Simulation summary

crystal & space group & system & theory & remark & compression modulus [GPa] & experiment \\
\hline
hexagonal TiCo$_{6}$Ge$_{4}$Si$_{2}$ & No. 187 & - & PET-OMat-S (machine-learned potential) & - & 179 & - \\
Ga4TeSeS2 & P3m1, #156 & - & PET-MAD-S 1.6+D3(BJ) (machine-learned potential) & - & 33 & - \\
trigonal ZrSSe & No. 156 & - & PET-OMat-S+D3(BJ) (machine-learned potential) & - & 40 & - \\
CsCdClI2 & Pmmm & - & PET-OMat-S (machine-learned potential) & - & 18 & - \\
tetragonal WS$_{3}$ & No. 129 & - & PET-MAD-S 1.6 (machine-learned potential) & - & 44 & - \\
orthorhombic HfWO$_{4}$ & No. 47 & - & PET-OMAD-S (machine-learned potential) & - & 244 & - \\
orthorhombic MoAg & No. 65 & - & PET-OMat-S (machine-learned potential) & doubtful: it relaxed to a cell whose proportions differ from the given one's by over 8% & 163 & - \\
cubic HfTa$_{3}$C$_{4}$ & No. 221 & - & r²SCAN & - & 313 & - \\
cubic Cu$_{2}$S & No. 224 & - & PBE+U & - & 55 & - \\
rhombohedral PbBi$_{2}$S$_{2}$Te$_{2}$ & No. 166 & - & LDA & - & 48 & - \\
Co2PdSi6 & P-3m1 & - & PET-OMat-S (machine-learned potential) & - & 140 & - \\
rock-salt ScN & Fm-3m & on the lattice of HfN & MACE-MPA-0 (machine-learned potential) & - & 181 & ScN (Fm-3m): bulk modulus 221 GPa (powder, synchrotron XRD in a diamond anvil cell to 53.9 GPa) \\